HSE06@PBE gives CdHgS₄Zn₂ [P3m1] (+1% isotropic strain within the (0001) plane) a computed energy gap of 1.67 eV.

DFT-r2SCAN predicts that zinc-blende BeO has a computed energy gap of 7.74 eV. Measurements on BeO (P63mc) find a band gap of 10.6 eV.

GW (G₀W₀@PBE) gives rhombohedral BaO₃Ti a computed energy gap of 3.92 eV. When BaO3Ti (P4mm) is measured, the band gap is 3.2 eV.

rSCAN gives Ga₂Pt [P4/mmm] a computed energy gap of 0.00 eV. When Ga2Pt (CaF2 type, Fm-3m) is measured, the band gap is 0 eV (a metal, no gap).

DFT (LDA) gives Ge₇Si [R3] (strained +0.75% in shear between [0001] and [1-100]) a computed energy gap of 0.00 eV.

HSE06@PBE predicts that Ge3SiO8 [Cmmm] (+1% biaxial strain in the (001) plane) has a computed energy gap of 4.16 eV.

HSE06@PBE predicts that Mg2Zn2S3Se [Amm2] (-1% biaxial strain in the (100) plane) has a computed energy gap of 3.22 eV.

PBE0@PBE predicts that C₂HfSi [P3m1] has a computed energy gap of 2.54 eV.

DFT-HSE06 gives hexagonal MoTe₂ (+1.5% [11-20] uniaxial strain, lateral dimensions fixed) a computed energy gap of 1.15 eV. As measured, unstrained MoTe2 (P63/mmc) has a band gap of 1.0 eV (single crystal, resistivity versus temperature).

GLLB-SC gives AsClF₄Sn₄ [Cm] a computed energy gap of 1.06 eV.

HSEsol gives ZnPbPAs [P3m1] a computed energy gap of 0.00 eV.

DFT-PBEsol predicts that InGa4Sb5 [R3m] (-0.5% uniaxial strain along [0001]) has a computed energy gap of 0.00 eV.

DFT-HSE06 gives a free-standing 2D crystal of OSn a computed energy gap of 3.98 eV.

DFT (LDA) gives SSe₇W₄ [Cm] (+3% [100] uniaxial strain, lateral dimensions fixed) a computed energy gap of 0.93 eV.

DFT (LDA) predicts that InTe [P-6m2] (+1.5% biaxial strain in the (0001) plane) has a computed energy gap of 0.00 eV. In the lab, unstrained InTe (I4/mcm) shows a band gap of 0.22 eV (polycrystal, optical absorption).

DFT-PBE gives Al₃GaS₆ [R3] a computed energy gap of 1.86 eV.